Computed values

cinnabar-type CdTe in P3121 by DD-RSH-CAM => calculated band gap 0.99 eV [experiment: CdTe (zinc blende, F-43m): band gap = 1.5 eV]
ZrFe4Au in F-43m, -1.5% biaxial strain in the (001) plane by r2SCAN+rVV10 => calculated band gap 0.00 eV
Ca3Cd2Al in P4/mmm, #123 by rev-vdW-DF2 => calculated band gap 0.00 eV
BaSrAl4 in Imm2, #44 by HISS => calculated band gap 0.00 eV
A-type lanthanum sesquioxide, [0001], [11-20] shear strain component = +3.6% by DFT-HSE06 => calculated band gap 5.23 eV [experiment: unstrained La2O3 (P-3m1): band gap = 5.9 eV]
Ti4InC2Se in P-6m2, #187 by HSE12 => calculated band gap 0.00 eV
calcium monoaluminate in P21/m, #11, -1.2% axial strain in the [100] direction by DFT-HSE06 => calculated band gap 6.88 eV
burnt lime, [110], [001] shear strain component = +1.8% by B3LYP => calculated band gap 5.62 eV [experiment: unstrained CaO (rocksalt, Fm-3m): band gap = 6.9 eV]
Ag2HgGeS4 in I-42m, #121, -3% biaxial strain in (001), no Poisson relaxation by DFT-HSE06 => calculated band gap 1.43 eV
Ga5BP6 in Pmm2, on the lattice of Ga5BAs6 by DFT-HSE06 => calculated band gap 1.86 eV
zinc-blende cadmium monosulfide, +2% axial strain in the [110] direction by SOGGA11-X => calculated band gap 3.81 eV [experiment: unstrained CdS (sphalerite, F-43m): band gap = 2.42 eV (298 K)]
NbTi2C2N in P3m1, #156 by SCAN => calculated band gap 0.00 eV
Cu2NiCo in P4/mmm, #123 by r2SCAN+rVV10 => calculated band gap 0.00 eV
Sn3Pb3S2Se4 in C2 by TPSSh (remark: doubtful: the run may have ended in a false, metastable or unconverged electronic or spin state) => calculated band gap 0.16 eV
SrPdMg in P-6m2, #187 by DFT-r2SCAN => calculated band gap 0.00 eV
ScAlN2 in R3m, #160, +3% equibiaxial strain in (0001) by DFT-PBEsol => calculated band gap 2.82 eV
antiperovskite Sr3NSb by DFT-r2SCAN => calculated band gap 0.54 eV [experiment: band gap = 1.15 eV (powder, diffuse reflectance)]
MgCd4Te3S2 in Cm, #8 by DFT-PBEsol => calculated band gap 0.73 eV
ZrAuCd2 in P4/mmm, #123 by DFT-r2SCAN => calculated band gap 0.00 eV
C15 HfCr2 by DFT-HSE06 => calculated band gap 0.00 eV
SiB in R3m, #160, fixed AlB cell by HISS => calculated band gap 0.00 eV
TaPd2 in Immm, #71, under uniaxial strain of -2.25% in the [001] direction, other dimensions fixed by DFT-PBEsol => calculated band gap 0.00 eV
PoAlGaS4 in I-4 by DFT-HSE06 => calculated band gap 2.54 eV
Fe3GaPb2 in P6/mmm by HSE12 => calculated band gap 0.00 eV